Comparing methods with experiment: highest zone-center phonon (calculated without LO-TO splitting)

HfNCl (R-3m): calculated: r²SCAN+rVV10 635 cm⁻¹; r²SCAN 627 cm⁻¹; PBE+D3(BJ) 620.1 cm⁻¹; GGA-PBEsol 626.8 cm⁻¹; optB88-vdW 618.5 cm⁻¹; MACE-MPA-0+D3(BJ) (machine-learned potential) 610 cm⁻¹ | lab: 633 cm⁻¹ (Raman spectroscopy)
rock-salt BaSe (Fm-3m): calculated: GGA-PBEsol 107.7 cm⁻¹; r²SCAN+D3 110 cm⁻¹; GGA-PBE 99.94 cm⁻¹; r²SCAN 106.9 cm⁻¹; PBE0 105 cm⁻¹; r²SCAN+D4 109 cm⁻¹; rVV10 108 cm⁻¹; HSE 105 cm⁻¹ | lab: 100 cm⁻¹ (infrared reflection TO mode)
Cu3TeS3Cl (R3m): calculated: GGA-PBEsol 351.8 cm⁻¹; SevenNet-0 (machine-learned potential) 314 cm⁻¹; GGA-PBE 333.6 cm⁻¹; r²SCAN 353 cm⁻¹ | lab: 359 cm⁻¹ (powder, Raman)
K3NaCr2O8 (P-3m1): calculated: GGA-PBEsol 985.5 cm⁻¹; r²SCAN 988 cm⁻¹; PET-OMAD-S (machine-learned potential) 969 cm⁻¹; GGA-PBE 958.8 cm⁻¹ | lab: 943.5 cm⁻¹ (powder, 297 K, infrared absorption)